{"compound": "monoclinic CaO5Te2", "space_group": "P2_1/c, #14", "method": "HSE06, corrected for spin-orbit coupling", "computed minimum direct band gap [eV]": 4.94}
{"compound": "rhombohedral Bi2Te3", "space_group": "R-3m", "system": "on the r2SCAN+rVV10 structure", "method": "HSE06 with spin-orbit coupling", "computed minimum direct band gap [eV]": 0.19, "observed": "smallest direct gap 0.18 eV"}
{"compound": "monoclinic GdH2NO5", "space_group": "P2_1, #4", "method": "B3LYP", "computed minimum direct band gap [eV]": 5.96}
{"compound": "trigonal CaP2Zn2", "space_group": "P-3m1, #164", "system": "using the r²SCAN-relaxed structure", "method": "G0W0@PBE", "computed minimum direct band gap [eV]": 1.84}
{"compound": "cubic AsIn", "space_group": "F-43m, #216", "system": "lattice parameters and atomic positions from r2SCAN+rVV10", "method": "QSGW", "computed minimum direct band gap [eV]": 0.54, "observed": "band gap 0.36 eV"}
{"compound": "Bi4Ge3O12", "space_group": "I-43d", "method": "revTPSS", "computed minimum direct band gap [eV]": 3.70, "observed": "band gap 4.1 eV (eulytite, 298 K, approximate)"}
{"compound": "wurtzite GaN", "space_group": "P63mc", "method": "vdW-DF3-opt2", "computed minimum direct band gap [eV]": 1.79, "observed": "band gap 3.39 eV (300 K)"}
{"compound": "orthorhombic Se5Th2", "space_group": "Pbcn, #60", "system": "using the r²SCAN-relaxed structure", "method": "r2SCANh", "computed minimum direct band gap [eV]": 1.46}
{"compound": "PbCl2-type ThS2", "space_group": "Pnma", "method": "HSE06", "computed minimum direct band gap [eV]": 1.77}
{"compound": "rock-salt SrSe", "space_group": "Fm-3m", "system": "on the r2SCAN+rVV10 structure", "method": "G0W0@r2SCAN", "computed minimum direct band gap [eV]": 4.62, "observed": "smallest direct gap 4.47 eV (NaCl type, single crystal, 2 K, direct gap at X point)"}
{"compound": "KInS2", "space_group": "C2/c", "method": "r2SCAN0", "computed minimum direct band gap [eV]": 4.25}
{"compound": "tetragonal OTeTh", "space_group": "P4/nmm, #129", "method": "optB88-vdW", "computed minimum direct band gap [eV]": 0.37, "observed": "optical gap 1.45 eV (at an unstated temperature, by optical absorption, on a single crystal)"}
{"compound": "cubic Ca3Cr2O12Si3", "space_group": "Ia-3d, #230", "method": "HSEsol", "computed minimum direct band gap [eV]": 5.34}
{"compound": "tetragonal Ge3Ru2", "system": "using the r²SCAN-relaxed structure", "method": "r2SCAN0", "computed minimum direct band gap [eV]": 1.50, "observed": "band gap 0.34 eV (tetragonal high-temperature phase, high-temperature phase, gap derived from resistivity, resistivity vs temperature)"}
{"compound": "cristobalite-type BO4P", "space_group": "I-4, #82", "system": "using the r²SCAN-relaxed structure", "method": "DD-RSH-CAM", "computed minimum direct band gap [eV]": 12.68}
{"compound": "tetragonal Ga4GePb4S12", "space_group": "P-42_1c, #114", "method": "r2SCANh", "computed minimum direct band gap [eV]": 3.37, "observed": "band gap 2.35 eV (tetragonal, approximate)"}